Relaxed structures from a DFT study of Co on Ta's site in LiTaO3 (R3c)

They can include metastable forms and reference structures, such as a clean host or a free molecule. Learned potentials proposed many of the starting structures, and made any amorphous part.

A periodic cell (CoLi16O48Ta15, charge -2), relaxed in r2SCAN with forces of up to 0.21 eV/Å left:
80
Lattice="5.1374 -8.8982 0 -5.1374 -8.8982 0 -5.1374 -2.9661 -9.201" pbc="T T T"
Li -5.146 -11.816 -9.188
Li -2.598 -7.452 -9.19
Li -7.651 -7.427 -9.189
Li 0.002 -11.859 -8.963
Ta -5.138 -14.831 -8.472
Ta -7.737 -10.394 -8.468
Ta -2.544 -10.404 -8.467
Ta -5.13 -5.9 -8.468
O -4.167 -19.566 -7.458
O -4.158 -16.166 -7.504
O -1.663 -15.054 -7.538
O -6.783 -15.004 -7.505
O -4.461 -13.31 -7.511
O -6.678 -11.71 -7.536
O -1.519 -11.622 -7.458
O -4.211 -10.587 -7.514
O -7.061 -8.851 -7.518
O -1.923 -8.824 -7.547
O -4.132 -7.255 -7.515
O -4.581 -4.407 -7.458
Li -5.137 -8.897 -6.903
Li -2.411 -13.29 -6.833
Li -0.025 -9.051 -6.834
Li -2.688 -4.351 -6.828
Co 0.003 -11.867 -6.269
Ta -2.569 -16.313 -6.194
Ta -5.136 -11.872 -6.191
Ta -2.565 -7.419 -6.191
O -3.537 -17.629 -5.203
O -3.207 -14.782 -5.228
O -6.141 -13.184 -5.227
O -1.027 -13.104 -5.216
O -3.517 -12.044 -5.194
O -0.562 -10.36 -5.216
O -5.789 -10.33 -5.228
O -3.564 -8.751 -5.224
O -6.052 -7.609 -5.22
O -0.924 -7.63 -5.225
O -3.217 -5.917 -5.207
O -3.545 -3.23 -5.215
Li 0.005 -14.748 -4.655
Li 2.505 -10.42 -4.652
Li -2.499 -10.42 -4.642
Li 0.001 -5.932 -4.498
Ta -2.472 -13.329 -3.956
Ta -0.03 -8.995 -3.956
Ta -2.634 -4.374 -3.955
Ta -5.139 -8.899 -3.882
O -1.638 -17.977 -2.902
O -1.539 -14.683 -2.932
O -4.175 -13.568 -2.935
O 0.927 -13.559 -2.884
O -1.93 -11.815 -2.883
O -4.156 -10.226 -2.903
O 1.013 -10.216 -2.884
O -1.669 -9.118 -2.929
O -4.47 -7.384 -2.907
O 0.618 -7.395 -2.941
O -1.569 -5.732 -2.941
O -1.916 -2.891 -2.934
Li 0.002 -11.865 -2.299
Li -2.518 -7.374 -2.274
Li 2.513 -7.391 -2.269
Li 0.013 -3.024 -2.273
Ta -0.005 -14.841 -1.591
Ta -2.566 -10.373 -1.591
Ta 2.579 -10.389 -1.588
Ta 0.002 -5.935 -1.648
O -0.993 -16.161 -0.612
O -0.646 -13.301 -0.617
O -3.558 -11.684 -0.582
O 1.576 -11.709 -0.613
O -0.921 -10.577 -0.609
O -3.223 -8.852 -0.612
O 1.94 -8.868 -0.588
O -1.025 -7.239 -0.634
O 1.642 -6.166 -0.632
O -3.513 -6.136 -0.582
O -0.618 -4.392 -0.639
O -0.917 -1.678 -0.605

A periodic cell (CoLi16O48Ta15, charge -2, atomic moments summing to 2 μB), relaxed in r2SCAN with forces of up to 0.27 eV/Å left:
80
Lattice="5.1374 -8.8982 0 -5.1374 -8.8982 0 -5.1374 -2.9661 -9.201" pbc="T T T"
Li -5.152 -11.824 -9.186
Li -2.592 -7.452 -9.191
Li -7.66 -7.424 -9.186
Li -0.008 -11.875 -8.963
Ta -5.138 -14.831 -8.475
Ta -7.74 -10.4 -8.461
Ta -2.554 -10.407 -8.467
Ta -5.123 -5.917 -8.475
O -4.156 -16.165 -7.504
O -1.658 -15.059 -7.535
O -6.785 -15.015 -7.512
O -4.466 -13.31 -7.512
O -6.685 -11.711 -7.53
O -1.551 -11.676 -7.522
O -4.219 -10.586 -7.519
O -7.064 -8.858 -7.512
O -1.922 -8.839 -7.537
O -4.132 -7.275 -7.523
O -4.52 -4.438 -7.519
O -4.181 -19.554 -7.439
Li -5.138 -8.902 -6.895
Li -2.414 -13.304 -6.842
Li -0.033 -9.033 -6.819
Li -2.675 -4.361 -6.828
Ta -2.57 -16.315 -6.193
Ta -5.132 -11.876 -6.186
Co 0.008 -11.844 -6.214
Ta -2.562 -7.417 -6.188
O -3.544 -17.625 -5.2
O -3.191 -14.77 -5.233
O -6.122 -13.192 -5.223
O -1.009 -13.102 -5.211
O -3.506 -12.039 -5.198
O -5.785 -10.33 -5.227
O -0.639 -10.287 -5.208
O -3.566 -8.744 -5.219
O -6.053 -7.609 -5.219
O -0.926 -7.604 -5.218
O -3.22 -5.909 -5.214
O -3.483 -3.218 -5.214
Li 0.006 -14.751 -4.663
Li 2.521 -10.413 -4.653
Li -2.52 -10.396 -4.627
Li 0.017 -5.928 -4.503
Ta -2.484 -13.318 -3.94
Ta -0.036 -8.982 -3.938
Ta -5.138 -8.896 -3.885
Ta -2.62 -4.384 -3.938
O -1.641 -17.981 -2.909
O -1.54 -14.676 -2.934
O -4.173 -13.563 -2.939
O 0.933 -13.556 -2.884
O -1.92 -11.805 -2.891
O -4.149 -10.221 -2.908
O 1.007 -10.228 -2.902
O -1.663 -9.096 -2.894
O -4.471 -7.382 -2.905
O 0.625 -7.383 -2.945
O -1.561 -5.748 -2.947
O -1.909 -2.902 -2.921
Li 0.003 -11.865 -2.29
Li -2.526 -7.376 -2.264
Li 2.519 -7.391 -2.277
Li 0.017 -3.016 -2.276
Ta -0.006 -14.844 -1.588
Ta -2.571 -10.375 -1.584
Ta 2.577 -10.387 -1.588
Ta 0.001 -5.941 -1.639
O -0.632 -4.403 -0.655
O -0.996 -16.161 -0.617
O -0.646 -13.302 -0.619
O -3.562 -11.709 -0.616
O 1.571 -11.707 -0.614
O -0.926 -10.579 -0.603
O -3.231 -8.857 -0.598
O 1.921 -8.86 -0.616
O -1.026 -7.24 -0.625
O 1.647 -6.161 -0.643
O -3.515 -6.142 -0.577
O -0.928 -1.685 -0.609

A periodic cell (CoLi16O48Ta15, charge -2, atomic moments summing to 3.9 μB), relaxed in r2SCAN with forces of up to 0.26 eV/Å left:
80
Lattice="5.1374 -8.8982 0 -5.1374 -8.8982 0 -5.1374 -2.9661 -9.201" pbc="T T T"
Li -5.147 -11.832 -9.188
Li -2.589 -7.452 -9.189
Li -7.659 -7.418 -9.191
Li -0.015 -11.873 -8.931
Ta -5.14 -14.834 -8.483
Ta -7.754 -10.393 -8.45
Ta -2.557 -10.398 -8.468
Ta -5.117 -5.914 -8.472
O -4.207 -19.514 -7.507
O -4.147 -16.157 -7.509
O -6.783 -15.016 -7.514
O -1.646 -15.045 -7.527
O -4.474 -13.303 -7.524
O -6.695 -11.706 -7.518
O -1.586 -11.686 -7.537
O -4.229 -10.577 -7.525
O -7.059 -8.851 -7.521
O -1.92 -8.835 -7.537
O -4.129 -7.272 -7.522
O -4.484 -4.432 -7.532
Li -2.447 -13.304 -6.851
Li -5.136 -8.895 -6.899
Li -0.032 -9.041 -6.817
Li -2.668 -4.36 -6.811
Ta -2.572 -16.312 -6.192
Ta -5.131 -11.875 -6.193
Ta -2.56 -7.413 -6.187
Co -0.028 -11.922 -6.143
O -3.543 -17.626 -5.206
O -3.203 -14.778 -5.229
O -6.108 -13.195 -5.219
O -1.008 -13.17 -5.232
O -3.487 -12.049 -5.219
O -5.778 -10.335 -5.223
O -0.621 -10.288 -5.197
O -3.562 -8.743 -5.22
O -6.053 -7.614 -5.221
O -0.923 -7.606 -5.221
O -3.216 -5.904 -5.212
O -3.441 -3.199 -5.195
Li -2.511 -10.394 -4.652
Li 0.008 -14.787 -4.632
Li 2.529 -10.407 -4.634
Li 0.001 -5.941 -4.5
Ta -2.536 -13.328 -3.906
Ta -0.029 -8.975 -3.931
Ta -5.137 -8.902 -3.892
Ta -2.61 -4.375 -3.928
O -1.638 -17.986 -2.912
O -1.558 -14.668 -2.924
O 0.922 -13.552 -2.904
O -4.188 -13.545 -2.945
O -1.91 -11.808 -2.917
O -4.146 -10.223 -2.91
O 1.011 -10.221 -2.893
O -1.66 -9.093 -2.898
O -4.481 -7.374 -2.918
O 0.633 -7.368 -2.949
O -1.558 -5.751 -2.944
O -1.897 -2.906 -2.899
Li 0.009 -11.862 -2.286
Li -2.531 -7.374 -2.272
Li 2.515 -7.394 -2.262
Li 0.008 -3.005 -2.243
Ta 0.001 -14.842 -1.588
Ta -2.573 -10.371 -1.587
Ta 2.582 -10.381 -1.582
Ta -0.019 -5.958 -1.619
O 1.641 -6.148 -0.652
O -0.998 -16.149 -0.62
O -0.641 -13.299 -0.623
O -3.56 -11.715 -0.632
O 1.575 -11.703 -0.612
O -0.924 -10.583 -0.614
O -3.221 -8.86 -0.605
O 1.92 -8.848 -0.628
O -1.02 -7.258 -0.636
O -3.496 -6.135 -0.61
O -0.63 -4.404 -0.65
O -0.919 -1.679 -0.604

A periodic cell (CoLi16O48Ta15, atomic moments summing to 1.9 μB), relaxed in r2SCAN with forces of up to 0.31 eV/Å left:
80
Lattice="5.1374 -8.8982 0 -5.1374 -8.8982 0 -5.1374 -2.9661 -9.201" pbc="T T T"
Li -5.133 -11.848 -9.172
Li -7.687 -7.423 -9.174
Li -2.575 -7.42 -9.178
Li 0.004 -11.86 -9.042
Ta -5.138 -14.831 -8.481
Ta -7.75 -10.398 -8.455
Ta -2.532 -10.413 -8.46
Ta -5.132 -5.89 -8.458
O -4.142 -16.152 -7.509
O -6.782 -15.026 -7.515
O -1.652 -15.037 -7.532
O -4.481 -13.304 -7.518
O -6.699 -11.705 -7.522
O -4.2 -10.596 -7.519
O -7.069 -8.85 -7.522
O -1.918 -8.846 -7.531
O -4.131 -7.243 -7.517
O -4.21 -19.559 -7.442
O -1.498 -11.659 -7.448
O -4.556 -4.374 -7.447
Li -2.486 -13.317 -6.861
Li -5.137 -8.9 -6.886
Li -2.633 -4.41 -6.864
Li 0 -8.971 -6.85
Ta -2.558 -16.32 -6.195
Ta -5.138 -11.861 -6.196
Co 0.009 -11.871 -6.199
Ta -2.573 -7.429 -6.2
O -0.951 -13.08 -5.253
O -0.592 -10.433 -5.251
O -3.614 -3.179 -5.255
O -3.56 -17.625 -5.212
O -3.164 -14.756 -5.236
O -6.174 -13.167 -5.23
O -3.5 -12.068 -5.211
O -5.78 -10.329 -5.231
O -3.568 -8.744 -5.227
O -0.922 -7.665 -5.232
O -6.05 -7.618 -5.225
O -3.202 -5.89 -5.224
Li -2.542 -10.403 -4.601
Li 2.537 -10.385 -4.608
Li -5.129 -5.9 -4.625
Li 0.009 -5.933 -4.562
Ta -2.558 -13.323 -3.896
Ta -5.138 -8.899 -3.88
Ta 0.009 -8.92 -3.902
Ta -2.587 -4.458 -3.899
O -1.543 -14.661 -2.954
O -1.649 -9.127 -2.954
O -1.938 -2.904 -2.962
O -1.646 -17.995 -2.918
O -4.19 -13.564 -2.922
O 0.916 -13.551 -2.927
O -1.922 -11.812 -2.905
O -4.139 -10.223 -2.915
O 1.006 -10.226 -2.921
O -4.479 -7.37 -2.921
O 0.624 -7.384 -2.928
O -1.572 -5.743 -2.92
Li 0 -11.864 -2.278
Li -2.553 -7.414 -2.264
Li 2.558 -7.407 -2.272
Li 0 -2.979 -2.27
Ta -0.007 -14.84 -1.588
Ta -2.567 -10.375 -1.583
Ta 2.58 -10.394 -1.589
Ta 0.007 -5.937 -1.558
O -1.001 -16.16 -0.619
O -0.643 -13.299 -0.629
O -3.565 -11.675 -0.584
O 1.574 -11.709 -0.626
O -0.919 -10.577 -0.619
O 1.95 -8.867 -0.596
O -3.213 -8.84 -0.62
O -1.018 -7.243 -0.612
O 1.649 -6.157 -0.614
O -3.516 -6.142 -0.587
O -0.623 -4.393 -0.624
O -0.916 -1.688 -0.615

A periodic cell (CoLi16O48Ta15, atomic moments summing to 3.8 μB), relaxed in r2SCAN with forces of up to 0.13 eV/Å left:
80
Lattice="5.1374 -8.8982 0 -5.1374 -8.8982 0 -5.1374 -2.9661 -9.201" pbc="T T T"
Li -5.133 -11.865 -9.168
Li -7.682 -7.418 -9.174
Li -2.569 -7.43 -9.168
Li 0.014 -11.911 -8.987
Ta -5.137 -14.835 -8.486
Ta -5.109 -5.911 -8.474
Ta -7.765 -10.407 -8.446
Ta -2.515 -10.421 -8.443
O -4.475 -4.428 -7.571
O -4.137 -16.155 -7.516
O -6.784 -15.033 -7.529
O -1.64 -15.042 -7.537
O -4.486 -13.306 -7.518
O -6.706 -11.709 -7.515
O -4.191 -10.6 -7.512
O -7.064 -8.865 -7.517
O -1.903 -8.858 -7.513
O -4.123 -7.285 -7.536
O -4.214 -19.547 -7.44
O -1.488 -11.674 -7.432
Li -2.494 -13.324 -6.873
Li -5.128 -8.903 -6.884
Li -2.639 -4.424 -6.895
Li 0.009 -8.961 -6.83
Ta -2.55 -16.314 -6.209
Ta -5.14 -11.861 -6.198
Ta -2.572 -7.418 -6.202
Co -0.018 -11.829 -6.118
O -0.923 -13.07 -5.265
O -3.643 -3.151 -5.267
O -3.568 -17.605 -5.22
O -3.14 -14.74 -5.247
O -6.182 -13.163 -5.231
O -3.496 -12.069 -5.216
O -5.776 -10.328 -5.231
O -0.646 -10.299 -5.221
O -3.565 -8.73 -5.22
O -6.05 -7.617 -5.224
O -0.933 -7.593 -5.215
O -3.229 -5.865 -5.246
Li -2.559 -10.38 -4.591
Li 2.544 -10.35 -4.598
Li -5.127 -5.914 -4.611
Li 0.023 -5.929 -4.559
Ta -2.595 -13.33 -3.875
Ta -5.136 -8.896 -3.883
Ta -0.017 -8.9 -3.903
Ta -2.57 -4.494 -3.881
O -1.962 -2.904 -2.985
O -1.643 -17.992 -2.919
O -1.555 -14.656 -2.946
O -4.204 -13.551 -2.927
O 0.911 -13.55 -2.931
O -1.896 -11.801 -2.949
O -4.132 -10.225 -2.928
O 1.001 -10.204 -2.923
O -1.652 -9.09 -2.911
O -4.481 -7.365 -2.921
O 0.637 -7.35 -2.927
O -1.583 -5.765 -2.914
Li 0.008 -11.853 -2.283
Li 2.558 -7.411 -2.268
Li -0.019 -2.972 -2.26
Li -2.567 -7.426 -2.234
Ta -0.009 -14.843 -1.584
Ta -2.569 -10.381 -1.588
Ta 2.574 -10.388 -1.592
Ta 0.013 -5.969 -1.53
O -0.919 -1.719 -0.652
O -0.992 -16.168 -0.613
O -0.645 -13.31 -0.624
O -3.557 -11.727 -0.649
O 1.565 -11.711 -0.635
O -0.922 -10.59 -0.622
O -3.212 -8.859 -0.61
O 1.955 -8.874 -0.581
O -1.009 -7.265 -0.599
O 1.661 -6.162 -0.6
O -3.509 -6.149 -0.595
O -0.644 -4.422 -0.649

A periodic cell (CoLi16O48Ta15, charge +2), relaxed in r2SCAN with forces of up to 0.16 eV/Å left:
80
Lattice="5.1374 -8.8982 0 -5.1374 -8.8982 0 -5.1374 -2.9661 -9.201" pbc="T T T"
Li -2.571 -16.31 -9.168
Li -5.109 -11.931 -9.159
Li -2.579 -7.393 -9.137
Ta -5.158 -14.848 -8.491
Ta -7.707 -10.407 -8.488
Ta -2.58 -10.383 -8.476
Ta -5.124 -5.842 -8.458
O -4.292 -19.491 -7.589
O -4.538 -4.266 -7.581
O -4.123 -16.111 -7.488
O -6.793 -15.033 -7.52
O -1.632 -14.994 -7.508
O -4.55 -13.28 -7.53
O -1.595 -11.688 -7.457
O -4.232 -10.601 -7.513
O -7.07 -8.852 -7.524
O -1.943 -8.837 -7.537
O -4.139 -7.195 -7.496
O -6.79 -11.71 -7.431
Li -2.661 -13.351 -6.973
Li -2.623 -4.494 -6.954
Li -5.133 -8.89 -6.858
Li -0.012 -8.867 -6.881
Co -0.088 -11.605 -6.44
Ta -2.518 -16.319 -6.211
Ta -5.154 -11.863 -6.184
Ta -2.587 -7.425 -6.198
O -0.682 -10.3 -5.409
O -3.558 -17.607 -5.227
O -3.067 -14.702 -5.229
O -6.186 -13.156 -5.177
O -0.073 -12.875 -5.225
O -3.464 -12.124 -5.233
O -5.773 -10.333 -5.217
O -3.568 -8.734 -5.218
O -6.039 -7.633 -5.22
O -0.916 -7.635 -5.239
O -3.182 -5.858 -5.208
O 1.095 -12.174 -5.015
Li -5.117 -14.884 -4.674
Li -2.558 -10.411 -4.643
Li -5.054 -6.054 -4.487
Li -2.495 -19.12 -4.444
Ta -5.121 -8.922 -3.871
Ta 0.025 -8.863 -3.892
Ta -2.742 -13.355 -3.783
Ta -2.504 -4.584 -3.785
O -1.542 -14.613 -2.97
O -1.884 -11.824 -3.004
O -1.636 -9.14 -2.98
O -1.987 -2.917 -2.99
O -1.648 -18.014 -2.931
O 0.965 -13.597 -2.858
O -4.309 -13.526 -2.865
O -4.128 -10.25 -2.922
O 1.001 -10.212 -2.946
O -4.504 -7.373 -2.915
O 0.643 -7.348 -2.922
O -1.573 -5.866 -2.838
Li -2.54 -16.327 -2.309
Li 0.019 -11.882 -2.309
Li -2.614 -7.514 -2.265
Li -0.07 -2.919 -2.211
Ta -0.016 -14.843 -1.56
Ta -2.546 -10.403 -1.612
Ta 2.535 -10.391 -1.589
Ta -0.016 -5.968 -1.465
O -3.158 -8.846 -0.665
O -0.928 -1.72 -0.673
O -1.028 -16.174 -0.631
O -0.66 -13.315 -0.604
O -3.561 -11.692 -0.614
O 1.563 -11.709 -0.616
O -0.911 -10.605 -0.645
O 1.928 -8.861 -0.598
O -3.51 -6.16 -0.576
O 1.661 -6.122 -0.604
O -0.647 -4.425 -0.584
O -0.971 -7.312 -0.534
Li -5.123 -8.918 -0.012

A periodic cell (CoLi16O48Ta15, charge +2, atomic moments summing to 3.7 μB), relaxed in r2SCAN with forces of up to 0.39 eV/Å left:
80
Lattice="5.1374 -8.8982 0 -5.1374 -8.8982 0 -5.1374 -2.9661 -9.201" pbc="T T T"
Li -2.587 -16.29 -9.153
Li -5.108 -11.941 -9.158
Li -2.597 -7.389 -9.126
Ta -5.178 -14.852 -8.487
Ta -7.691 -10.396 -8.486
Ta -2.613 -10.382 -8.5
Ta -5.13 -5.841 -8.462
O -4.307 -19.404 -7.604
O -4.537 -4.235 -7.604
O -4.12 -16.097 -7.481
O -6.804 -15.047 -7.506
O -1.629 -14.985 -7.499
O -4.579 -13.276 -7.531
O -1.68 -11.763 -7.501
O -4.254 -10.604 -7.517
O -1.962 -8.873 -7.52
O -7.066 -8.841 -7.519
O -4.137 -7.181 -7.492
O -6.809 -11.699 -7.408
Li -2.704 -13.386 -6.972
Li -5.131 -8.885 -6.858
Li -0.023 -8.825 -6.871
Li -2.643 -4.463 -6.878
Co -0.113 -11.611 -6.554
Ta -2.512 -16.318 -6.202
Ta -5.16 -11.866 -6.174
Ta -2.595 -7.439 -6.183
O -0.596 -10.301 -5.473
O -3.544 -17.589 -5.206
O -3.069 -14.691 -5.231
O -6.171 -13.178 -5.166
O -3.463 -12.12 -5.226
O -5.793 -10.342 -5.21
O -3.576 -8.766 -5.22
O -6.026 -7.623 -5.222
O -0.909 -7.647 -5.245
O -3.177 -5.921 -5.154
O 0.1 -12.72 -5.124
O -3.721 -3.341 -5.125
Li -5.13 -14.88 -4.725
Li -2.531 -10.419 -4.618
Li 2.587 -10.293 -4.478
Li -5.043 -6.048 -4.441
Ta -5.14 -8.931 -3.873
Ta 0.035 -8.842 -3.89
Ta -2.757 -13.355 -3.771
Ta -2.498 -4.579 -3.773
O -1.545 -14.604 -2.966
O -1.91 -11.823 -2.991
O 0.997 -10.237 -2.979
O -1.631 -9.145 -2.99
O -1.665 -18.029 -2.94
O -4.141 -10.238 -2.904
O -4.527 -7.384 -2.903
O 0.658 -7.354 -2.915
O -1.958 -2.945 -2.94
O 0.968 -13.604 -2.846
O -4.32 -13.523 -2.849
O -1.569 -5.891 -2.817
Li -2.54 -16.333 -2.297
Li 0.004 -11.888 -2.345
Li -2.627 -7.516 -2.309
Li -0.066 -2.899 -2.191
Ta -2.55 -10.399 -1.612
Ta 2.524 -10.397 -1.593
Ta -0.015 -14.843 -1.545
Ta -0.036 -5.955 -1.471
O -3.152 -8.831 -0.665
O -0.943 -1.716 -0.663
O -1.036 -16.182 -0.625
O -0.676 -13.321 -0.591
O -3.575 -11.679 -0.612
O 1.546 -11.707 -0.614
O -0.918 -10.605 -0.642
O 1.895 -8.857 -0.638
O -3.507 -6.149 -0.578
O 1.651 -6.123 -0.609
O -0.654 -4.417 -0.565
O -0.962 -7.309 -0.516
Li -5.109 -8.923 -0.121

A periodic cell (CoLi16O48Ta15, charge +4), relaxed in r2SCAN with forces of up to 0.64 eV/Å left:
80
Lattice="5.1374 -8.8982 0 -5.1374 -8.8982 0 -5.1374 -2.9661 -9.201" pbc="T T T"
Li -2.731 -16.353 -9.132
Li -5.053 -11.934 -9.134
Li -2.536 -7.404 -9.133
Ta -5.255 -6.137 -8.634
Ta -5.157 -14.812 -8.477
Ta -7.638 -10.398 -8.527
Ta -2.519 -10.378 -8.451
O -4.139 -16.12 -7.502
O -6.783 -15.029 -7.494
O -1.679 -15.038 -7.509
O -4.502 -13.272 -7.53
O -6.721 -11.709 -7.453
O -1.382 -11.548 -7.504
O -4.18 -10.603 -7.492
O -7.114 -8.862 -7.519
O -1.928 -8.797 -7.543
O -4.164 -7.222 -7.496
O -4.168 -19.454 -7.383
O -4.674 -4.46 -7.111
Li -2.509 -13.255 -6.962
Li -5.168 -17.67 -6.907
Li -7.568 -13.388 -6.759
Li -5.147 -8.922 -6.799
Ta -2.579 -16.286 -6.178
Ta -5.094 -11.849 -6.179
Co 0.213 -11.607 -6.231
Ta -2.6 -7.424 -6.196
O -0.399 -13.316 -5.997
O -3.627 -17.64 -5.236
O -3.17 -14.74 -5.182
O -6.148 -13.152 -5.197
O -3.398 -12.121 -5.234
O -0.591 -10.527 -5.181
O -5.736 -10.331 -5.213
O -3.589 -8.723 -5.214
O -0.942 -7.722 -5.22
O -6.087 -7.636 -5.21
O -3.16 -5.841 -5.232
O -3.518 -2.984 -5.205
Li -5.22 -14.871 -4.766
Li -2.515 -19.18 -4.56
Li -2.616 -10.402 -4.555
Li -5.055 -6.028 -4.497
Ta -5.142 -8.894 -3.862
Ta 0.013 -8.87 -3.856
Ta -2.773 -13.346 -3.773
Ta -2.538 -4.468 -3.837
O -1.545 -14.589 -3.013
O 0.909 -13.527 -2.959
O -1.642 -18.022 -2.904
O -1.952 -11.83 -2.925
O -4.117 -10.207 -2.904
O 1.008 -10.228 -2.923
O -1.635 -9.135 -2.918
O 0.675 -7.36 -2.899
O -4.51 -7.333 -2.947
O -1.583 -5.798 -2.893
O -1.918 -2.918 -2.906
O -4.326 -13.485 -2.801
Li -5.191 -11.736 -2.373
Li -2.635 -7.439 -2.384
Li -2.473 -16.326 -2.271
Li -0.028 -11.856 -2.295
Ta -0.018 -14.788 -1.604
Ta -2.577 -10.376 -1.552
Ta 2.554 -10.4 -1.569
Ta 0.002 -6.036 -1.557
O -1.075 -16.101 -0.707
O -0.646 -13.274 -0.627
O 1.555 -11.708 -0.608
O -0.933 -10.575 -0.612
O 1.97 -8.862 -0.577
O -0.991 -7.35 -0.586
O -3.54 -6.189 -0.585
O 1.599 -6.11 -0.586
O -0.77 -4.511 -0.558
O -0.919 -1.709 -0.577
O -3.613 -11.669 -0.532
O -3.272 -8.878 -0.547
Li -0.097 -17.748 -0.152

A periodic cell (CoLi16O48Ta15, charge -4, atomic moments summing to 2.1 μB), relaxed in r2SCAN with forces of up to 0.20 eV/Å left:
80
Lattice="5.1374 -8.8982 0 -5.1374 -8.8982 0 -5.1374 -2.9661 -9.201" pbc="T T T"
Li -5.152 -11.814 -9.2
Li -2.592 -7.464 -9.196
Li 0 -11.85 -8.894
Ta -5.129 -14.845 -8.504
Ta -7.725 -10.373 -8.479
Ta -2.552 -10.419 -8.495
Ta -5.117 -5.907 -8.48
O -4.182 -19.431 -7.565
O -1.612 -11.72 -7.575
O -4.471 -4.441 -7.557
O -4.146 -16.169 -7.51
O -6.787 -15.008 -7.508
O -1.652 -15.049 -7.519
O -4.492 -13.319 -7.494
O -6.693 -11.701 -7.521
O -4.238 -10.573 -7.52
O -1.945 -8.852 -7.507
O -7.03 -8.837 -7.519
O -4.135 -7.277 -7.526
Li -5.121 -8.894 -6.914
Li -2.387 -13.306 -6.812
Li -0.053 -9.066 -6.817
Li -2.684 -4.319 -6.81
Ta -2.587 -16.309 -6.189
Ta -5.112 -11.884 -6.21
Co 0.002 -11.859 -6.218
Ta -2.536 -7.39 -6.208
O -3.545 -17.647 -5.21
O -3.252 -14.814 -5.21
O -1.079 -13.27 -5.184
O -6.091 -13.193 -5.198
O -3.492 -12.042 -5.198
O -5.79 -10.341 -5.213
O -0.671 -10.243 -5.188
O -3.561 -8.721 -5.2
O -6.066 -7.611 -5.213
O -0.914 -7.586 -5.213
O -3.236 -5.907 -5.205
O -3.391 -3.197 -5.19
Li 0.005 -14.775 -4.639
Li -2.52 -10.389 -4.647
Li 2.532 -10.411 -4.645
Li -0.002 -5.922 -4.474
Ta -2.604 -4.384 -3.959
Ta -2.482 -13.344 -3.937
Ta -0.037 -8.973 -3.939
Ta -5.127 -8.913 -3.915
O -1.641 -17.979 -2.904
O -1.58 -14.689 -2.876
O -4.223 -13.561 -2.94
O 0.909 -13.547 -2.901
O -1.91 -11.808 -2.896
O -4.148 -10.233 -2.906
O 1.007 -10.237 -2.909
O -1.664 -9.089 -2.878
O -4.499 -7.394 -2.888
O 0.65 -7.373 -2.939
O -1.556 -5.788 -2.945
O -1.913 -2.929 -2.86
Li 0.015 -11.865 -2.317
Li -2.518 -7.367 -2.251
Li 0.01 -3.031 -2.25
Li 2.51 -7.388 -2.242
Ta -0.003 -5.932 -1.661
Ta 0.017 -14.842 -1.61
Ta -2.577 -10.371 -1.591
Ta 2.598 -10.368 -1.609
O -1.012 -7.261 -0.655
O -0.987 -16.136 -0.59
O -0.649 -13.304 -0.604
O -3.562 -11.728 -0.633
O 1.577 -11.684 -0.59
O -0.928 -10.578 -0.608
O -3.223 -8.867 -0.6
O 1.891 -8.849 -0.635
O -3.465 -6.116 -0.63
O 1.644 -6.148 -0.65
O -0.64 -4.404 -0.641
O -0.916 -1.68 -0.604
Li -2.514 -4.44 -0.004

A periodic cell (CoLi16O48Ta15, charge -3, atomic moments summing to 3 μB), relaxed in r2SCAN with forces of up to 0.47 eV/Å left:
80
Lattice="5.1374 -8.8982 0 -5.1374 -8.8982 0 -5.1374 -2.9661 -9.201" pbc="T T T"
Li -5.157 -11.815 -9.2
Li -2.595 -7.458 -9.194
Li -7.65 -7.418 -9.194
Li 0.006 -11.869 -8.91
Ta -5.139 -14.831 -8.477
Ta -7.729 -10.377 -8.472
Ta -2.557 -10.403 -8.467
Ta -5.12 -5.913 -8.47
O -4.179 -19.456 -7.551
O -1.597 -11.692 -7.56
O -4.479 -4.446 -7.553
O -4.151 -16.163 -7.513
O -1.656 -15.05 -7.525
O -6.783 -15.012 -7.512
O -4.466 -13.309 -7.517
O -6.682 -11.704 -7.526
O -4.227 -10.576 -7.517
O -7.041 -8.84 -7.523
O -1.922 -8.832 -7.532
O -4.131 -7.277 -7.52
Li -5.134 -8.895 -6.905
Li -2.391 -13.302 -6.817
Li -0.043 -9.07 -6.809
Li -2.691 -4.326 -6.813
Ta -2.585 -16.31 -6.188
Ta -5.131 -11.884 -6.189
Co 0.004 -11.858 -6.168
Ta -2.555 -7.406 -6.184
O -3.544 -17.641 -5.21
O -3.246 -14.809 -5.217
O -1.08 -13.253 -5.195
O -6.102 -13.202 -5.219
O -3.504 -12.042 -5.201
O -5.78 -10.333 -5.221
O -0.663 -10.244 -5.184
O -3.565 -8.74 -5.217
O -6.06 -7.616 -5.215
O -0.927 -7.585 -5.214
O -3.227 -5.908 -5.212
O -3.399 -3.206 -5.19
Li -0.001 -14.77 -4.659
Li 2.526 -10.411 -4.653
Li -2.517 -10.401 -4.643
Li 0.001 -5.932 -4.476
Ta -2.476 -13.34 -3.938
Ta -0.04 -8.981 -3.937
Ta -5.139 -8.898 -3.89
Ta -2.615 -4.37 -3.933
O -1.563 -5.765 -2.955
O -1.638 -17.984 -2.908
O -1.568 -14.691 -2.884
O -4.207 -13.563 -2.948
O 0.915 -13.547 -2.899
O -1.916 -11.809 -2.899
O -4.15 -10.222 -2.909
O 1.011 -10.233 -2.899
O -1.663 -9.087 -2.878
O -4.476 -7.381 -2.914
O 0.641 -7.381 -2.949
O -1.892 -2.911 -2.885
Li 0.003 -11.862 -2.298
Li -2.515 -7.365 -2.259
Li 2.505 -7.392 -2.253
Li 0.025 -3.027 -2.252
Ta 0.001 -5.932 -1.657
Ta 0 -14.846 -1.589
Ta -2.575 -10.373 -1.587
Ta 2.581 -10.38 -1.584
O -1.012 -7.252 -0.657
O 1.644 -6.15 -0.651
O -0.637 -4.403 -0.652
O -0.988 -16.154 -0.611
O -0.64 -13.301 -0.613
O -3.564 -11.722 -0.634
O 1.572 -11.703 -0.61
O -0.925 -10.584 -0.606
O -3.225 -8.865 -0.605
O 1.91 -8.851 -0.634
O -3.48 -6.121 -0.632
O -0.926 -1.677 -0.603
